Calculated properties

* GaInAsBi [P3m1]: PBEsol V/N 29.9 A^3/atom
* GaAl4N2As3 [No. 160], biaxially strained by -0.75% in the (0001) plane: LDA V/N 16.9 A^3/atom
* Hf3TeS2H3Br3 [Cm]: optB88-vdW V/N 19.4 A^3/atom
* Sc2Al [No. 139]: revTPSS average DOS within approximately ±0.2 eV of the Fermi level 0.953 states/eV per atom, avg. Fermi velocity vF 2.581 10⁵ m/s
* NaH4WNS4 [No. 82]: PET-MAD-S 1.6+D3(BJ) (machine-learned potential) V/N 18.3 A^3/atom
* Y3SiC [No. 221]: r2SCAN V/N 22.1 A^3/atom
* Y2IrAuC [No. 123]: LDA V/N 18.3 A^3/atom
* NbSn3Se8 [No. 10]: r2SCAN+D3(BJ) (remark: without LO-TO splitting) maximum zone-center phonon frequency (no LO-TO splitting) 259 1/cm
* LaIrGeN [No. 129]: PET-OMat-S (machine-learned potential) elastic constant C44 66.62 GPa, Poisson's ratio νH in the Hill approximation 0.305, longitudinal acoustic velocity (polycrystalline average) 4.791 km s⁻¹, transverse sound velocity vt of the polycrystalline aggregate 2.539 km s⁻¹, Debye temperature from elastic constants 323.8 K
* KICl [Cm]: AM05 (remark: doubtful: it includes the strain energy of another functional's geometry) E_f -1.21 eV/atom
* LaCo2Ga2B [P4/mmm], +1.12% shear strain between [100] and [001]: PBEsol+DMFT maximum PM-phase persistent d-shell moment 0.385 μ_B, largest instantaneous d-shell magnetic moment 1.446 μ_B, mass enhancement m*/m 1.554
* NiS2 [No. 58]: PET-OMat-S (machine-learned potential) wavenumber of the lowest-lying optical phonon at the Brillouin zone centre (negative if imaginary) 114.4 1/cm
* MgAgCl3 [No. 148]: r2SCAN+D3(BJ)-ATM calculated smallest direct gap 3.773 eV
* Cd5S2Se2Te [No. 119]: HSE06 calculated electronic band gap 1.34 eV
* TaZrC2 [P-6]: HSE06 (remark: doubtful: it includes the strain energy of another functional's geometry) E_f -0.06 eV/atom
* Pd9CdIn2 [P-3m1]: r2SCAN crystal density 11.27 g/cm^3, mean distance to the closest neighbouring atom 2.812 Å, a 5.652 Å, lattice constant c 6.920 Å, mean In–neighbor distance (12 nearest neighbors) 2.823 Å, mean Cd–neighbor distance (12 nearest neighbors) 2.832 Å
* Sn2SSe3 [No. 2]: r2SCAN+rVV10 a 6.658 Å, lattice parameter b 7.565 Å, lattice constant c 7.566 Å, crystal density 5.398 g/cm^3, mean distance to the closest neighbouring atom 2.647 Å
* La3YO8 [Cm]: PBEsol mean clamped-ion dielectric constant 4.446, polarization-averaged long-wavelength refractive index 2.109
* Ca2PdAu [Fm-3m], -0.5% biaxial strain in the (110) plane: PBEsol calculated electronic band gap 0.00 eV
* K2WO4 [No. 121]: HSE12 V/N 26.0 A^3/atom [observed: K2WO4 (C2/m): volume 18.36 Å³/atom (diffraction)]
* WMoSe4 [No. 160]: r2SCAN+rVV10 crystal density 7.972 g/cm^3, mean distance to the closest neighbouring atom 2.529 Å, a 3.305 Å, lattice constant c 39.35 Å, average distance from the Se site to its 3 nearest neighbors 2.529 Å
* InGaPSb [R3m], +2.4% uniaxial strain along [0001]: WC V/N 27.8 A^3/atom
* Cs4TlCl5 [I4], +2.4% uniaxial strain along [100], other dimensions held: SevenNet-l3i5+D3(BJ) (machine-learned potential) E_strain 1.872 meV atom⁻¹, applied uniaxial stress (σ > 0 for tension) 0.598 GPa
* Cs2AgAuTe2 [No. 187]: LDA (remark: doubtful: it includes the strain energy of another functional's geometry) E_f -0.64 eV/atom
* Zn5S3Te2 [No. 5], ε_[010] = +3%, uniaxial: HSE06 V/N 23.4 A^3/atom
* NbRu2Al [Fm-3m], -0.8% uniaxial strain along [001]: r2SCAN (remark: without LO-TO splitting) maximum zone-center phonon frequency (no LO-TO splitting) 314 1/cm
* ZnCd2C3N6 [No. 12]: r2SCAN mean Cd–neighbor distance (6 nearest neighbors) 2.364 Å, mean Zn–neighbor distance (6 nearest neighbors) 2.194 Å
* Sc3SbGa4O12 [P2]: HSE06 calculated electronic band gap 3.79 eV
* Sc2HfAu [No. 123]: HSE06 E_f -0.37 eV/atom
* Bi2Te3 [No. 160]: GFN1-xTB (tight binding) V/N 30.1 A^3/atom [observed: Bi2Te3 (R-3m): volume 33.87 Å³/atom (diffraction)]
* K2YBiS4 [No. 10], ε_[100] = +0.75%, uniaxial: HSE06 V/N 26.7 A^3/atom
* Ag2ZnBr4 [I-4]: TM (remark: doubtful: it relaxed to a cell whose proportions differ from the given one's by over 8%) E_f -0.61 eV/atom